When Cu2ZnSiS4 (Pmn21) is measured, the volume is 18.26 Å³/atom (296 K, diffraction).
Q: What does r²SCAN give for kesterite Cu₂ZnSiS₄?
A: The cell volume per atom is 17.9 A^3/atom.

Task: estimate the GGA-PBE result for Ce5Ir13 in R-3m.
Answer: cell volume per atom 18.2 A^3/atom

Task: estimate the r²SCAN result for Ba₂Zr₂Fe₂As₄O in I4/mmm.
Answer: cell volume per atom 22.6 A^3/atom

Task: estimate the r2SCAN+U result for K2V4O9 in I-4.
Answer: cell volume per atom 14.6 A^3/atom

Q: What does r2SCAN+rVV10 give for NbVI₆ in P3̄1m?
A: The cell volume per atom is 35.8 A^3/atom.

In experiments on BaZnPF (P4/nmm), the volume is 20.42 Å³/atom (293 K, diffraction).
Task: estimate the r²SCAN result for BaZnPF in P4/nmm.
Answer: cell volume per atom 20.4 A^3/atom

Q: What does r²SCAN give for TaOsBe in P6̄2m?
A: The cell volume per atom is 13.0 A^3/atom.

Experimentally, AuIn2 (Fm-3m) has a volume of 22.91 Å³/atom (diffraction).
Q: What does r²SCAN give for AuIn2 in R-3m?
A: The cell volume per atom is 24.5 A^3/atom.

Task: estimate the r²SCAN result for Re5Os3Pd4 in P3m1 (no spin).
Answer: cell volume per atom 14.6 A^3/atom

Q: What does GGA-PBE give for K8Au7 in Pm-3m?
A: The cell volume per atom is 34.7 A^3/atom.

Task: estimate the r²SCAN result for KCaCo₄As₄ in P4/mmm.
Answer: cell volume per atom 17.9 A^3/atom

Task: estimate the r²SCAN result for Y₄Fe₃PdO₁₂ in P2₁/c.
Answer: cell volume per atom 11.4 A^3/atom